{"formula": "intermetallic Pb₃Bi₄", "sg": "No. 215", "case": "at 2 GPa", "xc": "DFT (r2SCAN)", "atomic volume [A^3/atom]": 37}
{"formula": "intermetallic Rh₃PtCu₄", "sg": "No. 10", "case": "at 8 GPa", "xc": "DFT-PBEsol", "atomic volume [A^3/atom]": 12}
{"formula": "Ag8Fe", "sg": "I4/mmm", "xc": "DFT (r2SCAN)", "remark": "not the ground state", "atomic volume [A^3/atom]": 17}
{"formula": "AgInCdSiSe4", "sg": "I-4", "xc": "PBE0", "atomic volume [A^3/atom]": 29}
{"formula": "Sb4GaP3As2", "sg": "Cm", "xc": "DFT-PBEsol", "atomic volume [A^3/atom]": 22}
{"formula": "strontium yttrium chloride SrY₂Cl₈", "sg": "No. 123", "xc": "hybrid DFT (HSE06)", "atomic volume [A^3/atom]": 27}
{"formula": "ordered Mg₀.₂Zn₀.₈Se₀.₄Te₀.₆", "sg": "No. 160", "xc": "DFT (r2SCAN)", "atomic volume [A^3/atom]": 27}
{"formula": "Mg₂SiO₄", "sg": "No. 164", "case": "biaxially strained by -1.6% in the (0001) plane", "experiment": "unstrained Mg2SiO4 (Pnma): volume = 10.37 Å³/atom (295 K, diffraction)", "xc": "PET-MAD-S 1.6 (machine-learned potential)", "atomic volume [A^3/atom]": 10}
{"formula": "Hg3SSe2", "sg": "P3m1", "xc": "DFT (r2SCAN)", "atomic volume [A^3/atom]": 29}
{"formula": "K2Sn4SeS7", "sg": "P1", "case": "+3% biaxial strain in the (010) plane", "xc": "PET-OMAD-S (machine-learned potential)", "atomic volume [A^3/atom]": 31}
{"formula": "C₁₆H₁₅", "sg": "No. 2", "xc": "HSE06+D3(BJ)", "remark": "doubtful: the cell isn't fully relaxed", "atomic volume [A^3/atom]": 9}
{"formula": "intermetallic Ti₂WAl", "sg": "No. 123", "xc": "DFT (LDA)", "atomic volume [A^3/atom]": 15}